Calculated properties

Pd₄Ge₂Si₃ [Amm2, no. 38]
functional: LDA+SOC
remark: doubtful: it includes the strain energy of another functional's geometry
formation energy per atom: -0.24 eV/atom

RuIrO₄ [Cmmm, no. 65], (010) biaxial strain, ε = -2.4%
functional: MS2
density of states within about 0.2 eV of the Fermi energy: 0.414 states/eV per atom

Nb₃Ge [Pm3̄m, no. 221]
functional: GGA-PBEsol
remark: doubtful: the k-mesh, or the interpolation on it, may be too coarse
density of states within about 0.2 eV of the Fermi energy: 0.895 states/eV per atom
average Fermi velocity: 3.321 10⁵ m/s

ordered Ge₂.₅Si₀.₅N₄ [R3̄m, no. 166], (0001) biaxial strain, ε = -3%
functional: GGA-PBE
perpendicular strain ε_⊥ along the (0001) normal: 0.892 %

K₂AgInCl₆ [Fm3̄m, no. 225]
functional: GGA-PBE
density ρ: 2.951 g/cc
avg. NN distance r_NN: 2.797 Å
cell length a: 10.49 Å
average nearest-neighbor distance at the 6-coordinate In site: 2.550 Å

CoNiCuIn [F4̄3m, no. 216], cell parameters taken from CoNiCuAl
functional: GGA-PBEsol
remark: doubtful
density of states within about 0.2 eV of the Fermi energy: 0.928 states/eV per atom

Sc₂InAlN₄ [Pmmm, no. 47], under biaxial strain of +1.5% in the (001) plane, other dimensions fixed
functional: GGA-PBE
theoretical band gap: 0.91 eV

monoclinic HfO₂, (001) biaxial strain, ε = +4.5%
functional: PBE0@PBE
theoretical lowest direct band-gap energy E_dir: 6.545 eV
measured: unstrained HfO2 (monoclinic, P21/c): smallest direct gap 5.61 eV (powder, 300 K, diffuse reflectance)

TiCrCN [R3m, no. 160]
functional: r2SCAN+rVV10
remark: not the ground state
total magnetic moment per atom: 0.62 μB/atom

Na₂AlBC₂ [P6̄m2, no. 187]
functional: PET-MAD-S 1.6 (machine-learned potential)
formation energy per atom: 0.25 eV/atom

In₂AlP₂As [I4̄m2, no. 119]
functional: GGA-PBEsol
theoretical lowest direct band-gap energy E_dir: 0.852 eV

Ca2Mg2OF6 [Pmmn], -1% biaxial strain in the (001) plane
functional: GGA-PBEsol
electron band mass: 0.51 m₀

γ-CuI
functional: PBE+U
atomic volume: 30.2 A^3/atom
measured: volume 29.08 Å³/atom (diffraction)

HfS₃ [P2₁/m, no. 11], under uniaxial strain of -1% in the [001] direction
functional: PBE+D3(BJ)
largest Hf–ligand distance in the first coordination shell: 2.679 Å
average transverse strain: 0.130 %

La₃FeAl₂O₉ [P4/mmm, no. 123], at p = 12 GPa
functional: revPBE
remark: doubtful: the k-mesh, or the interpolation on it, may be too coarse
maximum spin magnetic moment on a single atom: 1.947 μ_B

MoNbSe₄ [P6̄m2, no. 187], (0001) biaxial strain, ε = -0.8%
functional: GFN1-xTB (tight binding)
density of states within about 0.2 eV of the Fermi energy: 0.795 states/eV per atom
strain energy: 0.897 meV per atom
mean in-plane normal stress in the tension-positive convention: -1.106 GPa

In₄N₃Cl₃ [Cm, no. 8], (001) biaxial strain, ε = +0.5%
functional: HSE06@PBE
remark: doubtful: the step to a band edge, which was taken from another method's bands, may not hold here
theoretical band gap: 0.36 eV

ZnGeO2 [P4/nmm]
functional: DFT-LDA
remark: doubtful: it includes the strain energy of another functional's geometry
formation energy per atom: -1.20 eV/atom

Sn₂GeSiN₄ [Cm, no. 8]
functional: GGA-PBEsol
density ρ: 6.226 g/cc
avg. NN distance r_NN: 1.895 Å
cell length a: 9.052 Å
b-axis lattice constant: 5.551 Å
c lattice constant: 5.000 Å
interaxial angle β in the conventional cell: 123.2 deg

As2O3, sheet
functional: GGA-PBEsol
EA: 2.31 eV

MoS₂, sheet, -1% uniaxial strain along the shortest lattice vector
functional: GFN1-xTB (tight binding)
frequency of the lowest Γ-point optical mode (negative values denote imaginary frequencies): 241.8 cm⁻¹

beta-CoAl, cell parameters taken from CoFe
functional: EAM (force field)
bulk modulus B: 266 GPa
measured: unstrained CoAl (CsCl type, Pm-3m): bulk modulus 162 GPa

TiW [P2₁/m, no. 11], (001) biaxial strain, ε = +0.5%
functional: GGA-PBEsol
largest W–ligand distance in the first coordination shell: 3.248 Å
perpendicular strain ε_⊥ along the (001) normal: -0.578 %

In₂Ga₂P₃Sb [Pm, no. 6]
functional: SevenNet-0 (machine-learned potential)
remark: without LO-TO splitting
ω_max(Γ): 323 cm⁻¹

Co3InN [Pm-3m], -1% uniaxial strain along [111]
functional: SevenNet-l3i5 (machine-learned potential)
strain energy: 0.340 meV per atom
uniaxial stress σ (positive in tension): -0.950 GPa

Ni₃Cu₃Sn₂ [R3̄m, no. 166]
functional: GGA-PBEsol
density of states within about 0.2 eV of the Fermi energy: 0.435 states/eV per atom

InAlO₃ [R32, no. 155]
functional: WC
remark: doubtful
directional harmonic mean hole mass ⟨1/m_h*⟩⁻¹: 1.730 m₀

TiVO₄ [I4̄m2, no. 119]
functional: r2SCAN meta-GGA
remark: doubtful: it includes the strain energy of another functional's geometry
formation energy per atom: -2.96 eV/atom

rocksalt SrO [Fm3̄m, no. 225], at p = 10 GPa
functional: rigid-ion Morse (force field)
remark: without LO-TO splitting
ω_max(Γ): 371 cm⁻¹
measured: SrO (Fm-3m) at ambient pressure: highest zone-centre phonon 224.2 cm⁻¹ (TO mode)

elpasolite K₂NaFeF₆, cell parameters taken from Rb₂NaFeF₆
functional: HSE06 hybrid DFT
maximum spin magnetic moment on a single atom: 4.347 μ_B

Bi2Sb2SeTe5 [Cm], +4.5% uniaxial strain along [010], other dimensions held
functional: HSE06@PBE
remark: doubtful: the gap is so narrow that the bands may be crossed or inverted
theoretical band gap: 0.12 eV

CuGaSiO₄ [Cc, no. 9], (001) biaxial strain, ε = -1.5%
functional: GGA-PBE
remark: doubtful
directional harmonic mean hole mass ⟨1/m_h*⟩⁻¹: 4.255 m₀